Calculated properties

We ran r²SCAN+rVV10 on CaLa2N (R-3m) and found that its nitrogen electric field gradient (EFG) asymmetry parameter is 0.00, its N quadrupolar coupling constant C_Q (absolute value) is 0.056 MHz and its highest N NQR frequency is 0.042 MHz. We ran r²SCAN+rVV10 on the 197Au Mössbauer spectrum of tetragonal double perovskite AuAgCs2Cl6 and found that its Au Mössbauer ΔE_Q is -0.50 mm/s, its gold electric field gradient (V_zz) is -4.67 ×10²¹ V/m² and its gold electric field gradient (EFG) asymmetry parameter is 0.00. When Sn6Fe6Sc (P6/mmm) is calculated with r²SCAN + SOC, the Fe orbital magnetic moment (spin quantization axis along c) is 0.075 Bohr magnetons and the m_orb(Fe) for M ∥ a is 0.074 Bohr magnetons. We ran r2SCAN meta-GGA on Cu3AsO6 (C2/c) and found that its max. atomic-sphere spin moment m_s is 0.89 Bohr magnetons and its altermagnetic stabilisation energy, min E_other − min E_AM is -20 meV per magnetic atom. We ran r²SCAN shifted to the HSE06 gap on HgSbF6 (P42/mcm) and found that its refractive index at a wavelength of 589 nm is 0.70. We ran r²SCAN+rVV10 with HSE06 band edges on R-3m GeSb2Te4(0001) on P-3m1 Ho2O2Se(0001) (remark: 4f levels left out; this method missed its lab check) and found that its hole barrier from the film into the substrate is 0.14 eV and its electron barrier from the substrate into the film is -2.69 eV. We ran r²SCAN+rVV10 with HSE06 band edges on I4/mmm Rb2CaH4(001) on P4/nmm PbClF(001) (remark: this method missed its lab check) and found that its electron barrier from the substrate into the film is 3.31 eV. We ran r²SCAN+rVV10 on a monoclinic As2S3(010)/benitoite-type BaTiSi3O9(0001) stack and found that its work of separation W_sep is 0.18 J m-2, its shortest interatomic distance across the interface is 3.00 Å and its interface dipole potential is 0.03 eV. We ran r2SCAN meta-GGA on IrMgCa4 (C2/c) and found that its Ir quadrupolar coupling constant C_Q (absolute value) is 650 MHz and its highest Ir NQR frequency is 328 MHz. We ran r²SCAN + SOC on FeBi2 (I4/mcm) and found that its Bi orbital magnetic moment (spin quantization axis along c) is 0.035 Bohr magnetons and its orbital magnetic moment of bismuth with spins along [1 −1 0] is 0.048 Bohr magnetons. When Dy2Zn(SO4)2(TeO3)2 (P-1) (at 300 K) is calculated with r2SCAN meta-GGA, the Γ_4ph as a percentage of Γ_total for heat-carrying phonons is 7 and the off-diagonal contribution to lattice thermal conductivity in percent is 13. We ran r²SCAN with HSE06's shift on Te-Se-Sb glass (24 at.% Se and 6 at.% Sb, balance Te) and found that its theoretical optical band gap (Tauc) is 0.777 eV and its refractive index (1550 nm) is 4.134. We ran r²SCAN + SOC on Mn2CoS4 (C2/m) and found that its μ_orb of Co (spins ∥ [0.06 0 1]) is 0.090 Bohr magnetons, its μ_orb of Mn (spins ∥ [0.06 0 1]) is 0.003 Bohr magnetons and its Mn orbital moment for magnetization along the b axis is 0.003 Bohr magnetons. We ran r²SCAN+rVV10 on Ca6SiN2 (C2/m) and found that its total magnetic moment per atom is 0.0 μB per atom. We ran r2SCAN meta-GGA on Ga2AuCuHf2 (P3m1) and found that its gold electric field gradient (V_zz) is 1.83 ×10²¹ V/m² and its gold electric field gradient (EFG) asymmetry parameter is 0.00. We ran r2SCAN meta-GGA on Ga4IrRh3La2 (P-4m2) and found that its iridium electric field gradient (V_zz) is 26.2 ×10²¹ V/m² and its iridium electric field gradient (EFG) asymmetry parameter is 0.00. When IrEuSi3 (I4mm) is calculated with r2SCAN meta-GGA, the iridium electric field gradient (V_zz) is -8.21 ×10²¹ V/m² and the iridium electric field gradient (EFG) asymmetry parameter is 0.00. When electrons in Ti2La2O5Se2 (C2/m) is calculated with HSE06 + SOC, the largest ratio of power factor to scattering time at 300 K with a thermopower of at least 100 μV/K in magnitude is 5.0 ×10¹⁰ W/(m K² s). When Ga3FeSc4 (P4/mmm) is calculated with r2SCAN meta-GGA, the elastic stiffness C12 is 65.5 GPa and the elastic stiffness C44 is 58.0 GPa. When GdIrSi3 (I4mm) is calculated with r2SCAN meta-GGA, the Ir quadrupolar coupling constant C_Q (absolute value) is 203 MHz and the highest Ir NQR frequency is 101 MHz. When Cu3Li4NaF12 (Im-3) is calculated with HSE06 hybrid DFT, the maximum absolute site-projected moment within Cu spheres is 0.82 Bohr magnetons. We ran GW (G0W0@r²SCAN) on orthorhombic AIS and found that its theoretical E_g (direct) is 1.87 eV, its bandgap calculated with spin–orbit coupling (SOC) is 1.85 eV and its theoretical smallest direct gap including spin–orbit coupling (SOC) is 1.85 eV. Measurements on it find a band gap of 1.98 eV (300 K, polarized electroreflectance) and a band gap of 2.01 eV (10 K, photoluminescence). We ran r²SCAN+U on Ti2O2F3 (Cc) and found that its E_VBM − E_VBM(opposite spin) is 2.65 eV and its conduction band edge splitting ΔE_c between spin channels is 0.09 eV. We ran r2SCAN meta-GGA on the 197Au Mössbauer spectrum of Au2Pd6Mg (P42/mnm) and found that its Au Mössbauer ΔE_Q is -0.70 mm/s, its gold electric field gradient (V_zz) is -6.53 ×10²¹ V/m² and its gold electric field gradient (EFG) asymmetry parameter is 0.22.